Rb2AgCoCl6 (space group P-3m1), (10-10) surface, 5.9 Å film by GGA-PBEsol => calculated minimum direct energy gap 0.786 eV
Cs₂NbSeCl₅ (space group I4mm), (100) slab, 3.6-Å-thick slab by HSE12 => calculated minimum direct energy gap 3.318 eV
InAlBP₃ (space group Imm2), (010) slab, 7.4-Å-thick slab by HSEsol => calculated minimum direct energy gap 1.200 eV
Cs₅HBr₄ (space group I4/mmm), (110) slab, 10.7-Å-thick slab by HSE06 hybrid DFT => calculated minimum direct energy gap 3.576 eV
Sc₂S₃ (space group R-3c), (10-10) slab, 5.5-Å-thick slab by HSE06 hybrid DFT => calculated minimum direct energy gap 2.875 eV [experiment: bulk Sc2S3 (Fddd): band gap 2.8 eV]
Cu₂ZnSnSeTe₃ (space group Cm), (010) slab, 4.2-Å-thick slab by HSE06 hybrid DFT => calculated minimum direct energy gap 1.618 eV
ZnIn2S4 (space group P63mc) by HSEsol => calculated minimum direct energy gap 1.089 eV [experiment: band gap 2.46 eV (powder, diffuse reflectance)]
YAgSe₂ (space group P-3m1), (10-10) slab, 13.9-Å-thick slab by HISS => calculated minimum direct energy gap 2.198 eV
LiO2Cl (space group P42/ncm) by HSE12s => calculated minimum direct energy gap 4.813 eV
PbCdOCl2 (space group P21/c), (010) surface, 6.0 Å film by HSEsol => calculated minimum direct energy gap 4.665 eV
ThOHCl (space group R-3m), nanosheet, 3L by HISS => calculated minimum direct energy gap 6.260 eV, hole effective mass (harmonic mean over directions) 3.061 m₀
AgCl (space group R3m), (11-20) slab, 6.3-Å-thick slab by HSE12 => calculated minimum direct energy gap 3.708 eV [experiment: bulk AgCl (Fm-3m): smallest direct gap 5.1 eV (roughly, at an unstated temperature, from the absorption edge)]
Ba₂SeTe (space group Pmmn) by TASK => calculated minimum direct energy gap 3.130 eV
Cu₂O (space group Cmcm), (110) slab, 13.1-Å-thick slab by GGA-PBEsol => calculated minimum direct energy gap 0.484 eV [experiment: bulk Cu2O (cubic, Pn-3m): band gap 2.17 eV (298 K)]
Bi₂Sb₄SeTe₈ (space group C2/m), nanosheet, 1-layer slab by HSEsol => calculated minimum direct energy gap 1.309 eV, hole effective mass (harmonic mean over directions) 0.405 m₀
SnGe₄S₄Te (space group R3m) by GGA-PBEsol => calculated minimum direct energy gap 0.236 eV